We ran DFT-PBE on WMoO6 (Pmm2) (-1.2% biaxial strain in the (001) plane) and found that its volume per atom is 14.3 Å³/atom.
When Ge<sub>6</sub>SSe<sub>2</sub>Te<sub>3</sub> (C2/m, No. 12) is calculated with DFT-PBEsol, the volume per atom is 23.1 Å³/atom.
When orthorhombic TiNiSi (Pnma) is calculated with DFT-PBE, the volume per atom is 13.2 Å³/atom. Experimentally, it has a volume of 13.19 Å³/atom (diffraction).
When BaZrSb<sub>6</sub> (C2/m, No. 12) (-1.2% biaxial strain in the (001) plane) is calculated with PET-MAD-S 1.6 (machine-learned potential), the volume per atom is 31.5 Å³/atom.
We ran rigid-ion Morse (force field) on ordered Ge<sub>0.25</sub>Si<sub>0.75</sub>O<sub>2</sub> (P3, No. 143) (+1.2% biaxial strain in the (0001) plane) and found that its volume per atom is 17.9 Å³/atom.
We ran PET-OMat-S (machine-learned potential) on ilmenite-type ZnSnO<sub>3</sub> (R-3, No. 148) and found that its volume per atom is 11.9 Å³/atom.
We ran MACE-MPA-0 (machine-learned potential) on Y<sub>2</sub>MnTiO<sub>6</sub> (P4/mmm, No. 123) and found that its volume per atom is 11.9 Å³/atom.
We ran PET-OMat-S (machine-learned potential) on TiScO3 (P3m1) (at 5 GPa) and found that its volume per atom is 10.4 Å³/atom.
When Sr<sub>3</sub>ZrSn<sub>2</sub>O<sub>9</sub> (P4/mmm, No. 123) is calculated with DFT-PBE, the volume per atom is 14.3 Å³/atom.
We ran PBE+D3(BJ) on epsilon-InSe and found that its volume per atom is 29.3 Å³/atom.
When KLaTi2O6 (Amm2) (-0.5% biaxial strain in the (001) plane) is calculated with PW91, the volume per atom is 12.2 Å³/atom.
When Ti<sub>2</sub>CSi (Pmmn, No. 59) (at 3 GPa) is calculated with DFT (LDA), the volume per atom is 12.4 Å³/atom.
When ordered W<sub>0.5</sub>Mo<sub>0.5</sub>S<sub>1.5</sub>Te<sub>0.5</sub> (P3m1, No. 156) (-3% biaxial strain in the (0001) plane) is calculated with PBE+D3(BJ), the volume per atom is 17.8 Å³/atom.
When ordered YTa<sub>0.5</sub>Nb<sub>0.5</sub>O<sub>4</sub> (Immm, No. 71) (at 20 GPa) is calculated with PET-OMat-S (machine-learned potential), the volume per atom is 12.3 Å³/atom.
We ran DFT-PBE on Sc<sub>4</sub>YN<sub>5</sub> (R-3m, No. 166) and found that its volume per atom is 12.2 Å³/atom.
When Re<sub>2</sub>AgGa (P4/mmm, No. 123) is calculated with DFT-r2SCAN, the volume per atom is 14.9 Å³/atom.
When ordered Cs<sub>1.5</sub>Na<sub>0.5</sub>FeF<sub>4</sub> (C2, No. 5) is calculated with PBE+U, the volume per atom is 19.2 Å³/atom.
When BiNb2SbS4 (P-3m1) (+1% biaxial strain in the (0001) plane) is calculated with DFT-PBE, the volume per atom is 22.0 Å³/atom.
When HfO<sub>2</sub> (Pca2<sub>1</sub>, No. 29) (at 10 GPa) is calculated with DFT-PBEsol, the volume per atom is 10.5 Å³/atom. In experiments on HfO2 (P21/c) at ambient pressure, the volume is 11.53 Å³/atom (diffraction).
We ran DFT-PBE on ordered PbHf<sub>0.5</sub>Ti<sub>0.5</sub>O<sub>3</sub> (P4mm, No. 99) (+0.8% biaxial strain in the (001) plane) and found that its volume per atom is 13.8 Å³/atom.
When Ca<sub>2</sub>BiTaO<sub>6</sub> (I4/m, No. 87) (at 5 GPa) is calculated with MACE-MPA-0 (machine-learned potential), the volume per atom is 14.0 Å³/atom.
When CuZr (Cm, No. 8) (+0.5% biaxial strain in the (001) plane) is calculated with EAM (force field) (remark: doubtful: it relaxed to a cell whose proportions differ from the given one's by over 8%), the volume per atom is 18.3 Å³/atom.
We ran r²SCAN+rVV10 on Mo and found that its volume per atom is 15.6 Å³/atom. As measured, it has a volume of 15.58 Å³/atom (diffraction).
We ran PBE+D3(BJ) on BiNbTe4 (P21/m) and found that its volume per atom is 28.2 Å³/atom.